| compound | symmetry | case | functional | V/N [Å³ per atom] | experimental value |
|---|---|---|---|---|---|
| Mg2Pb2SnSe5 | I4/mmm | at p = 8 GPa | PET-OMAD-S (machine-learned potential) | 22.2 | - |
| Nb2TaC2 | C2/c | - | PBEsol | 12.8 | - |
| C22H14N2 | P21/c | at p = 1 GPa | rVV10 | 8.7 | C22H14N2 (P21/c) at ambient pressure: volume = 9.59 Å³/atom (293 K, diffraction) |
| Cd2Mg2SeTe3 | P3m1 | - | SCAN+rVV10 | 32.0 | - |